compound, symmetry, system, method, remark, highest-frequency Γ mode without LO–TO splitting [1/cm], expt.
orthorhombic VInO4, -, -, GGA-PBEsol, without LO-TO splitting, 931, highest zone-centre phonon = 918 cm⁻¹ (Raman)
Mg2Y3Hf, P4/mmm, -, MACE-MPA-0 (machine-learned potential), without LO-TO splitting, 200, -
Al2IrNb, P4/mmm, -, r2SCAN meta-GGA, without LO-TO splitting, 410, -
stannite ZnCu2GeS4, I-42m, ε_biax = -1% in the (001) plane, GGA-PBEsol, without LO-TO splitting, 373, -
alpha-quartz SiO2, P3_221, under +6.75% shear between [1-100] and [0001], DFT-LDA, without LO-TO splitting, 1138, "unstrained SiO2 (P3221): highest zone-centre phonon = 1157 cm⁻¹ (1.5 K, infrared reflectivity fit)"
AlGa4In2Sb7, Imm2, -, GGA-PBEsol, without LO-TO splitting, 319, -
MgPd2Ga, P4/mmm, -, GGA-PBEsol, without LO-TO splitting, 293, -
Ni5Hf, Cmmm, ε_biax = -3% in the (100) plane, GGA-PBEsol, without LO-TO splitting, 286, -
Ge2S3Se, Pm, same cell size and shape as Hf2S3Se, rVV10, without LO-TO splitting, 314, -
Zr3MoSi2Ge2, Pmm2, -, PET-OMAD-S (machine-learned potential), without LO-TO splitting, 376, -
Sn2Au2MgSr, P-3m1, same cell size and shape as SrMgAu2Ga2, SevenNet-0 (machine-learned potential), without LO-TO splitting, 236, -
NaCl-type MgSe, -, "uniaxial ε_[111] = -3%, ε_⊥ = 0", GGA-PBEsol, without LO-TO splitting, 211, -
Zn3Hg2S4Se, R3m, -, Stillinger-Weber (force field), without LO-TO splitting, 453, -
AlS, P6_3/mmc, same cell size and shape as GaS, sX-LDA, without LO-TO splitting, 506, -
LuKO2, P6_3/mmc, same cell size and shape as KYO2, r²SCAN+D3(BJ)-ATM, without LO-TO splitting, 487, -
TiNa2F6, P-62m, -, PET-MAD-S 1.6 (machine-learned potential), without LO-TO splitting, 524, -